Simulation summary

With r2SCAN meta-GGA, we obtain for wurtzite AlAs (space group P63mc) (at 3 GPa) a calculated direct gap Eg,dir of 2.426 eV. Experimentally, AlAs (F-43m) at ambient pressure has a smallest direct gap of 3.02 eV (298 K, at zone centre).

Calculations on rhombohedral PdMgF6 (space group R-3) (at the lattice parameters of PdZnF6) with DD-RSH-CAM yield a calculated band gap of 7.80 eV.

With PET-MAD-S 1.6 (machine-learned potential), we obtain for tetragonal HgCd2ZnTe4 (space group I-4) a heat of formation of -0.49 eV/atom.

Calculations on tetragonal PtNi5Sn2 (space group I4/mmm) with GGA-PBEsol yield an average volume per atom of 13.1 A^3/atom.

Calculations on BaNiO3 (space group P63mc) (+3% uniaxial strain along [11-20], other dimensions held) with r2SCAN meta-GGA (remark: doubtful) yield a strain energy of 5.832 meV atom⁻¹ and a uniaxial normal stress (compression negative) of 4.510 GPa.

Calculations on SrZn2F6 (space group P-31m) (+1% uniaxial strain along [1-100]) with r2SCAN meta-GGA (remark: without LO-TO splitting) yield a highest optical phonon frequency at Γ of 449 cm⁻¹.

With HSE06 hybrid DFT, we obtain for rhombohedral KZn2BO3Cl2 (space group R32) a lattice parameter a of 4.956 Å, a lattice parameter c of 26.85 Å, a density of 2.613 g cm⁻³, an average nearest-neighbour interatomic distance of 1.905 Å, a minimum first-shell coordination distance d_min of K of 3.215 Å and a longest K bond length in the first coordination shell of 3.215 Å. Experiment gives it a = 4.962, c = 26.386 Å (293 K, X-ray diffraction).

With BEEF-vdW, we obtain for trigonal HfNbTiN3 (space group P312) a DOS within ~0.4 eV of EF of 0.544 states/eV per atom.

Calculations on MnAg2AuS4 (space group I-42m) (+1% biaxial strain in the (001) plane, other dimensions held) with r2SCAN meta-GGA yield a magnetic moment per atom of 0.27 μ_B/atom.

With r2SCAN+D3(BJ), we obtain for InGaBr6 (space group C2) a ⟨dNN⟩ (Br site, 2-fold coordination) of 2.616 Å.

Calculations on tetragonal Mg2YFe2 (space group I4/mmm) with HSE06 hybrid DFT (remark: doubtful) yield an average volume per atom of 21.4 A^3/atom.

With r2SCAN meta-GGA, we obtain for trigonal Hf2TiGeC4 (space group P3m1) (remark: doubtful: two programs disagree under PBEsol) a harmonic mean of the directional hole effective masses of 1.337 m₀.

With GGA-PBEsol, we obtain for orthorhombic Si7C (space group Pmm2) a calculated band gap of 0.00 eV.

Calculations on orthorhombic La2Sc3P4As (space group Imm2) ((010) in-plane biaxial strain of +2.4%, no out-of-plane cell relaxation) with r2SCAN meta-GGA yield a frequency of the lowest Γ-point optical mode (negative values denote imaginary frequencies) of 62.95 cm⁻¹.

With WC, we obtain for rhombohedral ZnSi (space group R-3m) (remark: doubtful) an average Fermi velocity of 11.33 10⁵ m/s.

With GGA-PBEsol, we obtain for monoclinic CsNaO2Cl (space group Cm) a heat of formation of -1.19 eV/atom.